First-principles data

Ba2ZnNAs (P21/m) by HSE03 => calculated widest gap near the Fermi level 1.181 eV, calculated gap between filled and empty levels 1.181 eV
monoclinic In$_2$Ag$_2$GeSe$_6$ (#9) by HISS => calculated widest gap near the Fermi level 1.946 eV, calculated gap between filled and empty levels 1.946 eV [measured: band gap = 1.62 eV (100 K, optical absorption edge)]
tetragonal Zn$_2$Hg$_2$SeTe$_3$ (#115), vanadium atom occupying a Zn lattice site, 1 in every 8 substituted by PBEsol => substitution energy 1.23 eV
tetragonal SnZnCs$_2$Se$_4$ (#121) by r²SCAN+D3(BJ)+SOC => formation energy -1.01 eV/atom
W2N3 (P63/mmc), C substituting for N (3-fold site), 1 in 24 by LDA (remark: doubtful: it includes the strain energy of another functional's geometry) => substitution energy 2.84 eV
Ga$_5$NiIr$_6$, (001) surface slab, parent-cubic {110} orientation, thickness of about 13 Å, with replacement of the outermost gallium by cadmium by r²SCAN => density of states within about 0.2 eV of the Fermi level 0.447 states/eV per atom, spin polarisation near the Fermi level -20.72 %, largest spin moment on one atom 1.000 μB
triclinic SeS (#1), Cl atom occupying a Se lattice site (site 1 of 3), 1 in every 12 substituted by GW (G0W0@r²SCAN) (remark: doubtful) => calculated widest gap near the Fermi level 1.259 eV
orthorhombic Co$_2$IrW (#63) by r²SCAN => volume 12.6 Å³/atom
K2MgZrSe2S2 (P2/m) by MVS => calculated band gap 1.49 eV
trigonal ZnS (#156) by LDA => calculated widest gap near the Fermi level 1.925 eV, calculated gap between filled and empty levels 1.925 eV [measured: ZnS (cubic, F-43m): band gap = 3.67 eV (298 K)]
MnTe2 (P-3m1) by HSE06 => density of states within about 0.2 eV of the Fermi level 0.340 states/eV per atom, spin polarisation near the Fermi level 68.96 %, largest spin moment on one atom 4.107 μB [measured: MnTe2 (cubic, Pa-3): ordered moment = 5 μB (for Mn, 4.2 K)]
tetragonal Y$_5$Te (110) surface (#123), film thickness 13.4 Å by HISS => work function 2.85 eV